First-principles data

We ran bond-order (force field) on zinc-blende ZnTe (under biaxial strain of -0.8% in the (001) plane) and found that its mean atomic volume is 27.2 Å3/atom. When unstrained ZnTe (F-43m) is measured, the volume is 28.22 Å³/atom (diffraction).